Simulation summary

We ran HISS on Ag2Al2SeS3 (space group C2, monoclinic) and found that its volume is 22.0 Å3/atom. We ran r2SCAN meta-GGA on Hg3WN4 (space group I-42m, tetragonal) and found that its formation energy from the elements is 0.49 eV atom⁻¹. When RhNiSi4 (space group R-3m, rhombohedral) is calculated with revTPSS, the N(E) within ~0.2 eV of EF is 0.186 states/eV per atom. We ran r2SCAN meta-GGA on A15 V3Ir (+3% strain along [001], no Poisson relaxation) and found that its average nearest-neighbour interatomic distance is 2.461 Å, its minimum first-shell distance around Ir is 2.661 Å and its first-shell Ir bond distance (max.) is 2.720 Å. We ran HSE06 hybrid DFT on Ga2AlP2As (space group P-3m1) (at 3 GPa) (remark: without LO-TO splitting) and found that its top zone-centre optical mode is 308 cm⁻¹. When w-boron nitride (space group P6_3mc, hexagonal) (biaxial ε∥ = -0.5%, (11-20) plane) is calculated with TASK, the computed lowest direct band-gap energy E_dir is 9.769 eV. In experiments on BN (hexagonal (h-BN), P63/mmc), the smallest direct gap is 6.45 eV (film, doped, 300 K, photocurrent excitation spectroscopy). When FeScF6 (space group R-3, rhombohedral) is calculated with r2SCAN meta-GGA (remark: doubtful), the harmonic mean of the directional hole effective masses is 1.894 m_0. We ran DFT-LDA on Hf3MoZr2C2N4 (space group Amm2, orthorhombic) and found that its magnetic moment is 0.03 μ_B/atom. When molybdenum(VI) oxide-II (space group P2_1/m, monoclinic) is calculated with mBJ, the computed lowest direct band-gap energy E_dir is 3.550 eV. Experimentally, MoO3 (orthorhombic alpha-MoO3, Pnma) has a smallest direct gap of 3.2 eV (nanostructure, diffuse reflectance spectroscopy). When PbBe4SSe4 (space group I-4m2, tetragonal) is calculated with r2SCAN meta-GGA (remark: without LO-TO splitting), the top zone-centre optical mode is 579 cm⁻¹. When ordered Si0.5Ge0.5 (space group P-6m2, hexagonal) (at p = 3 GPa) is calculated with GFN1-xTB (tight binding), the computed lowest direct band-gap energy E_dir is 1.148 eV. We ran DFT (PBEsol) on La6MnZnN2 (space group I4/mmm, tetragonal) (biaxial ε∥ = -2.4%, (110) plane) and found that its computed Eg is 0.00 eV. We ran DFT (PBEsol) on Mg4CdZnO6 (space group P-3m1) (-0.8% uniaxial strain along [0001]) (remark: without LO-TO splitting) and found that its top zone-centre optical mode is 644 cm⁻¹. When NiAg3 (space group Pmmm, orthorhombic) is calculated with r2SCAN meta-GGA, the N(E) within ~0.2 eV of EF is 0.464 states/eV per atom and the mean Fermi velocity ⟨vF⟩ is 5.302 10⁵ m/s. We ran r2SCAN meta-GGA on CaCo2SiSb (space group I4mm, tetragonal) (biaxial ε∥ = +2.4%, (001) plane) (remark: without LO-TO splitting) and found that its top zone-centre optical mode is 365 cm⁻¹. We ran DFT (PBEsol) on zinc-blende magnesium selenide (space group F-43m, cubic) (biaxial ε∥ = +1.6%, (001) plane) and found that its strain energy per atom is 1.567 meV atom⁻¹ and its half-trace of the in-plane stress tensor (compression negative) is 0.597 GPa.